Simulation summary

r2SCAN+rVV10 shifted to the HSE06 gap gives NaTlBeF4 (P21/m) a n(0) of 1.62, an ε∞ of 2.62, a refractive index at 589 nm of 1.64, a long-wavelength Δn of 0.035, an optical anisotropy Δn (589 nm) of 0.042 and an Abbe number (νd) of 37.

r2SCAN shifted to the HSE06 gap predicts that PmSnSbO6 (No. 163) has a n(0) of 1.87, an ε∞ of 3.49, a refractive index at 589 nm of 1.90, a long-wavelength Δn of 0.038, an optical anisotropy Δn (589 nm) of 0.039 and an Abbe number (νd) of 46.

r2SCAN shifted to the HSE06 gap predicts that YAcF6 (No. 84) has a n(0) of 1.54, an ε∞ of 2.37, a refractive index at 589 nm of 1.55, a long-wavelength Δn of 0.003, an optical anisotropy Δn (589 nm) of 0.003 and an Abbe number (νd) of 97.

r2SCAN+rVV10 shifted to the HSE06 gap predicts that KAgBr6 (No. 2) has a n(0) of 2.27, an ε∞ of 5.15, a refractive index at 589 nm of 2.75, a long-wavelength Δn of 1.355, an optical anisotropy Δn (589 nm) of 2.234 and a photon energy at which the direct absorption coefficient reaches 1 μm⁻¹ of 2.10 eV.

r2SCAN+rVV10 shifted to the HSE06 gap gives TlAg2AlSe4 (I-4) a n(0) of 2.93, an ε∞ of 8.58, a refractive index at 589 nm of 3.90, a long-wavelength Δn of 0.010, an optical anisotropy Δn (589 nm) of 0.000 and a photon energy at which the direct absorption coefficient reaches 1 μm⁻¹ of 1.09 eV.

r2SCAN shifted to the HSE06 gap gives KIn(SeO3)2 (No. 62) a n(0) of 1.80, an ε∞ of 3.25, a refractive index at 589 nm of 1.84, a long-wavelength Δn of 0.100, an optical anisotropy Δn (589 nm) of 0.108 and an Abbe number (νd) of 36.

r2SCAN+rVV10 shifted to the HSE06 gap predicts that Ba2Ag2HfSe5 (C2/m) has a n(0) of 2.79, an ε∞ of 7.78, a refractive index at 589 nm of 3.21, a long-wavelength Δn of 0.290, an optical anisotropy Δn (589 nm) of 0.648 and a photon energy at which the direct absorption coefficient reaches 1 μm⁻¹ of 1.30 eV.

r2SCAN shifted to the HSE06 gap with spin–orbit coupling gives BeTe (R-3m) a n(0) of 2.58, an ε∞ of 6.65, a refractive index at 589 nm of 2.72, a long-wavelength Δn of 0.048, an optical anisotropy Δn (589 nm) of 0.064 and a photon energy at which the direct absorption coefficient reaches 1 μm⁻¹ of 3.74 eV. As measured, BeTe (F-43m) has a refractive index of 2.65 (at 589 nm) and an electronic permittivity of 6.9.

r2SCAN+rVV10 shifted to the HSE06 gap gives ordered Rb0.5K0.5Cl3 (No. 10) a n(0) of 1.96, an ε∞ of 3.86, a refractive index at 589 nm of 2.06, a long-wavelength Δn of 0.955, an optical anisotropy Δn (589 nm) of 1.138 and a photon energy at which the direct absorption coefficient reaches 1 μm⁻¹ of 3.82 eV.

r2SCAN+rVV10 shifted to the HSE06 gap predicts that CdIn4I6 (No. 128) has a n(0) of 2.75, an ε∞ of 7.56, a refractive index at 589 nm of 3.20, a long-wavelength Δn of 0.046, an optical anisotropy Δn (589 nm) of 0.176 and a photon energy at which the direct absorption coefficient reaches 1 μm⁻¹ of 2.17 eV.

r2SCAN+rVV10 shifted to the HSE06 gap gives (C6H10O4N2)Cl2 (No. 2) a n(0) of 1.77, an ε∞ of 3.15, a refractive index at 589 nm of 1.82, a long-wavelength Δn of 0.349, an optical anisotropy Δn (589 nm) of 0.398 and an Abbe number (νd) of 24.

r2SCAN shifted to the HSE06 gap predicts that Rb2AgBrF3 (No. 38) has a n(0) of 1.75, an ε∞ of 3.07, a long-wavelength Δn of 0.394, an optical anisotropy Δn (589 nm) of 1.516, a photon energy at which the direct absorption coefficient reaches 1 μm⁻¹ of 1.93 eV and a theoretical blueshift of the absorption onset from the bandgap of 0.13 eV.

r2SCAN shifted to the HSE06 gap gives SrPa2PuO8 (No. 119) a n(0) of 2.19, an ε∞ of 4.78, a refractive index at 589 nm of 2.25, a long-wavelength Δn of 0.009, an optical anisotropy Δn (589 nm) of 0.012 and an Abbe number (νd) of 26.

r2SCAN+rVV10 shifted to the HSE06 gap predicts that C4H4CoN2O10V4 (No. 11) has a n(0) of 2.41, an ε∞ of 5.78, a long-wavelength Δn of 0.660, an optical anisotropy Δn (589 nm) of 0.577, a photon energy at which the direct absorption coefficient reaches 1 μm⁻¹ of 1.64 eV and a theoretical blueshift of the absorption onset from the bandgap of 0.05 eV.

r2SCAN shifted to the HSE06 gap predicts that ScMoO4Cl (No. 12) has a n(0) of 1.89, an ε∞ of 3.56, a refractive index at 589 nm of 1.94, a long-wavelength Δn of 0.018, an optical anisotropy Δn (589 nm) of 0.020 and an Abbe number (νd) of 25.

r2SCAN shifted to the HSE06 gap predicts that NaScNp2O8 (No. 65) has a n(0) of 2.14, an ε∞ of 4.57, a refractive index at 589 nm of 2.21, a long-wavelength Δn of 0.329, an optical anisotropy Δn (589 nm) of 0.378 and an Abbe number (νd) of 21.

r2SCAN shifted to the HSE06 gap gives CsCN3O6 (No. 14) a n(0) of 1.78, an ε∞ of 3.16, a refractive index at 589 nm of 1.86, a long-wavelength Δn of 0.200, an optical anisotropy Δn (589 nm) of 0.234 and an Abbe number (νd) of 12.

r2SCAN shifted to the HSE06 gap gives LiBa3TaO6 (R-3c) a n(0) of 1.95, an ε∞ of 3.82, a refractive index at 589 nm of 1.99, a long-wavelength Δn of 0.000, an optical anisotropy Δn (589 nm) of 0.001 and an Abbe number (νd) of 35.

r2SCAN shifted to the HSE06 gap predicts that BaAuF6 (No. 2) has a n(0) of 1.80, an ε∞ of 3.26, a refractive index at 589 nm of 1.91, a long-wavelength Δn of 0.183, an optical anisotropy Δn (589 nm) of 0.340 and a photon energy at which the direct absorption coefficient reaches 1 μm⁻¹ of 2.65 eV.

r2SCAN shifted to the HSE06 gap gives Rb2NaSnOF5 (No. 107) a n(0) of 1.50, an ε∞ of 2.25, a refractive index at 589 nm of 1.51, a long-wavelength Δn of 0.035, an optical anisotropy Δn (589 nm) of 0.038 and an Abbe number (νd) of 62.

r2SCAN shifted to the HSE06 gap gives monoclinic LiErO2 a n(0) of 1.82, an ε∞ of 3.30, a refractive index at 589 nm of 1.84, a long-wavelength Δn of 0.023, an optical anisotropy Δn (589 nm) of 0.025 and an Abbe number (νd) of 47.

r2SCAN+rVV10 shifted to the HSE06 gap predicts that C14H12BBrN2O2 (C2/m) has a n(0) of 1.82, an ε∞ of 3.30, a refractive index at 589 nm of 1.88, a long-wavelength Δn of 0.455, an optical anisotropy Δn (589 nm) of 0.520 and an Abbe number (νd) of 19.

r2SCAN shifted to the HSE06 gap predicts that LaSiBO5 stillwellite (No. 144) has a n(0) of 1.73, an ε∞ of 2.98, a refractive index at 589 nm of 1.74, a long-wavelength Δn of 0.010, an optical anisotropy Δn (589 nm) of 0.011 and an Abbe number (νd) of 76.

r2SCAN shifted to the HSE06 gap gives Ba4NpZr3O12 (Im-3m) a n(0) of 2.03, an ε∞ of 4.10, a refractive index at 589 nm of 2.07, an Abbe number (νd) of 27, a photon energy at which the direct absorption coefficient reaches 1 μm⁻¹ of 3.26 eV and a theoretical blueshift of the absorption onset from the bandgap of 0.04 eV.

r2SCAN shifted to the HSE06 gap gives Bi4Ti3O12 (bismuth titanate) (No. 12) a n(0) of 2.39, an ε∞ of 5.69, a refractive index at 589 nm of 2.47, a long-wavelength Δn of 0.108, an optical anisotropy Δn (589 nm) of 0.125 and an Abbe number (νd) of 22. Measurements on Bi4Ti3O12 (phase not stated) find a refractive index of 2.6725 (at 589 nm).

r2SCAN shifted to the HSE06 gap predicts that BaCeV2O8 (No. 164) has a n(0) of 1.93, an ε∞ of 3.74, a refractive index at 589 nm of 2.00, a long-wavelength Δn of 0.082, an optical anisotropy Δn (589 nm) of 0.080 and an Abbe number (νd) of 19.

r2SCAN+rVV10 shifted to the HSE06 gap gives C6H4BF3O2 (trifluorophenylboronic acid) (No. 2) a n(0) of 1.69, an ε∞ of 2.85, a refractive index at 589 nm of 1.73, a long-wavelength Δn of 0.377, an optical anisotropy Δn (589 nm) of 0.420 and an Abbe number (νd) of 25.

r2SCAN shifted to the HSE06 gap gives Sr3Mg2Cu2P4 (No. 164) a n(0) of 2.92, an ε∞ of 8.55, a refractive index at 589 nm of 3.54, a long-wavelength Δn of 0.216, an optical anisotropy Δn (589 nm) of 0.502 and a photon energy at which the direct absorption coefficient reaches 1 μm⁻¹ of 1.87 eV.

r2SCAN shifted to the HSE06 gap predicts that CdNpMoO6 (No. 102) has a n(0) of 2.49, an ε∞ of 6.21, a refractive index at 589 nm of 3.13, a long-wavelength Δn of 0.057, an optical anisotropy Δn (589 nm) of 0.163 and a photon energy at which the direct absorption coefficient reaches 1 μm⁻¹ of 2.09 eV.

r2SCAN shifted to the HSE06 gap gives Li2B2S7 (C2/c) a n(0) of 2.19, an ε∞ of 4.78, a refractive index at 589 nm of 2.27, a long-wavelength Δn of 0.274, an optical anisotropy Δn (589 nm) of 0.318 and an Abbe number (νd) of 18.

r2SCAN shifted to the HSE06 gap gives Ba5Nb2O10 (No. 36) a n(0) of 2.00, an ε∞ of 4.01, a refractive index at 589 nm of 2.05, a long-wavelength Δn of 0.021, an optical anisotropy Δn (589 nm) of 0.023 and an Abbe number (νd) of 31.

r2SCAN+U shifted to the HSE06 gap gives Sc3VO6 (No. 148) a n(0) of 2.01, an ε∞ of 4.06, a refractive index at 589 nm of 2.06, a long-wavelength Δn of 0.013, an optical anisotropy Δn (589 nm) of 0.012 and an Abbe number (νd) of 32.